Simulation summary

trigonal Te (P3121)
functional: SevenNet-l3i5+D3(BJ) (machine-learned potential)
remark: without LO-TO splitting
highest zone-center phonon frequency: 103 cm⁻¹
measured: highest zone-centre phonon 142 cm⁻¹ (crystalline tellurium, Raman scattering)

Co2PtNi (C2/m)
functional: GGA-PBEsol
net magnetic moment: 1.09 μB per atom

Pb7GeO8 (Cm), under biaxial strain of +1% in the (001) plane
functional: GGA-PBE
calculated band gap: 1.04 eV

ZrS2, free-standing 2D crystal
functional: GGA-PBE
calculated band gap: 1.19 eV

BaMg2Bi2 (P-3m1), +3% biaxial strain parallel to (0001), zero out-of-plane strain
functional: GGA-PBE
lowest optical phonon at the zone centre (negative if imaginary): 45.76 cm⁻¹

MgAl2TiO6 (P4/mmm)
functional: SCAN
remark: doubtful: it includes the strain energy of another functional's geometry
formation energy: -2.70 eV per atom

ordered In0.5Al1.5O3 (R3), under biaxial strain of +2.4% in the (0001) plane
functional: HSE06@PBE
calculated band gap: 5.02 eV

Li2SiO3 (Cmc2_1)
functional: DFT-LDA
remark: without LO-TO splitting
highest zone-center phonon frequency: 1031 cm⁻¹

IrCo3Si4 (R3)
functional: GFN1-xTB (tight binding)
shear modulus (Hill average): 61.69 GPa
Young's modulus (Hill average): 165.2 GPa
elastic constant C11: 257.7 GPa
elastic constant C12: 135.8 GPa
elastic constant C13: 130.1 GPa
elastic constant C33: 230.8 GPa

Al3PAs2 (P3m1)
functional: GGA-PBE
elastic constant C13: 36.13 GPa
elastic constant C33: 144.3 GPa
elastic constant C44: 37.01 GPa
Poisson's ratio (Hill average): 0.257
Vickers hardness (empirical estimate): 6.325 GPa
longitudinal speed of sound in a polycrystal: 6.327 km/s

CoIn3Cu2 (P4mm), at 1.5 gigapascals
functional: GGA-PBE
volume: 17.9 Å³ per atom

GeSc2Se2Te2 (Imm2)
functional: PET-OMAD-S (machine-learned potential)
volume: 25.4 Å³ per atom

GeBi3SbTe7 (P3m1), at 4 gigapascals
functional: rev-vdW-DF2
volume: 30.2 Å³ per atom

Ni2PI (Cm), under biaxial strain of +2.4% in the (001) plane
functional: PBE+SOC
density of states within about 0.2 eV of the Fermi level: 0.703 states/eV per atom

CdPb (P-6m2)
functional: GGA-PBEsol
lowest optical phonon at the zone centre (negative if imaginary): 32.05 cm⁻¹

IrPt3Al4 (Pm)
functional: GGA-PBE
formation energy: -0.86 eV per atom